DFT results

Crystal & Space group & System & Method & Volume per atom [Å3/atom] & experiment \\
\hline
Al2NiIrCo4 & Cmmm & - & DFT (PBEsol) & 11.4 & - \\
TaWGe & P-62m & - & PET-OMat-S (machine-learned potential) & 16.2 & - \\
Ga3PAs2 & I-4m2 & - & PET-OMat-S (machine-learned potential) & 22.8 & - \\
GaFe2C & P-6m2 & - & DFT (PBEsol) & 10.3 & - \\
NbTaSrBa3O9 & P3m1 & +3% (0001) biaxial strain & hybrid DFT (HSE06) & 16.0 & - \\
CaH2 & Fm-3m & +0.5% biaxial strain in the (001) plane & hybrid DFT (HSE06) & 13.4 & unstrained CaH2 (Pnma): volume = 12.25 Å³/atom (150 K, diffraction) \\
GaAl3N3P & Pm & - & DFT (r2SCAN) & 12.7 & - \\
NaLaTi2O6 & P4/mmm & +1% biaxial strain in the (100) plane & DFT (PBEsol) & 11.7 & - \\
Ti2V2C3 & R3m & - & DFT (r2SCAN) & 10.6 & - \\
Ni4PdPtFe2 & P4/mmm & - & EAM (force field) & 11.9 & - \\
Zn2SrO3 & Immm & - & vdW-DF-cx & 12.4 & - \\
SiO2 & Fd-3m & +4.5% uniaxial strain along [111] & non-SCC DFTB (tight binding) & 16.5 & unstrained SiO2 (Fd-3m): volume = 15.04 Å³/atom (diffraction) \\
Hf3ZrPd4Ge4 & Cm & +1% uniaxial strain along [100] & DFT (PBEsol) & 17.2 & - \\
Pt4MoSe10 & C2/m & - & r2SCAN+rVV10 & 21.6 & - \\
RhPbF6 & R-3m & - & DFT (PBEsol) & 13.2 & - \\
IrSeBr & Pmmn & - & r2SCAN+D3(BJ) & 23.3 & - \\